formula	space group	system	functional	result	experiment
Ir2Ba	Fd-3m, no. 227	-	r2SCAN	mass per unit volume 14.19 g/cm3; cohesive energy E_c 5.55 eV per atom; density of states at the Fermi level 0.695 per eV per atom	-
Na4TeO5	I4/m, no. 87	-	r2SCAN	volume per atom 12.5 Å3/atom	Na4TeO5 (P-1): volume = 11.88 Å³/atom (diffraction)
Zn5Au5Ca2	Pmmm, no. 47	(120) slab	r2SCAN	surface energy σ 0.94 J/m2	-
WHgS2	P-6m2, no. 187	-	r²SCAN+rVV10	G-modulus 26 GPa; elastic modulus 66 GPa	-
B3 BeTe	-	-	HSEsol	calculated band gap E_g 2.53 eV	band gap = 2.8 eV
InPtNa2	F-43m, no. 216	-	r2SCAN	volume per atom 19.6 Å3/atom	-
TaZr6Ba6TlO21	R-3, no. 148	(40-41) slab	r2SCAN	surface energy σ 1.37 J/m2	-
Th4CSe3	R-3m, no. 166	-	r2SCAN	magnetization M 0.00 μ_B/atom	-
Ta7Ti5C8	R3m, no. 160	-	r2SCAN	incompressibility 253 GPa	-
GaAsO4	I41md, no. 109	-	r2SCAN	magnetization M 0.00 μ_B/atom	-
Lu2PSe	P4/mmm, no. 123	-	r²SCAN+rVV10	formation energy from the elements -1.88 eV per atom	-
PN2H	P212121, no. 19	-	r²SCAN+rVV10	formation energy from the elements -0.52 eV per atom	-
pseudobrookite-type TiAl2O5	-	temperature: 300, carriers: holes, doping: 19	r2SCAN	thermoelectric power factor (PF) anisotropy ratio, best/worst axis, with hole doping optimized for the best axis (AMSET, T = 300 K) 3.4; p-type zT_max at 300 K for an assumed κ_lat 0.18; deformation potential E_def of the valence band 1.7 eV; electronic dielectric constant supplied to AMSET 3.9; DC dielectric constant specified in the AMSET settings 14.3	-
VO	P63/mmc, no. 194	-	r²SCAN+U	maximum local magnetic moment 2.11 Bohr magnetons; J_s 0.00 T; energy of the lowest non-ferromagnetic order relative to the ferromagnetic state -508 meV per magnetic atom	-
Ir2Te5	Pnnm, no. 58	-	r²SCAN+rVV10	magnetization M 0.00 μ_B/atom	-
BaV4O11	Cmc21	-	r²SCAN+U	calculated band gap E_g 1.90 eV	-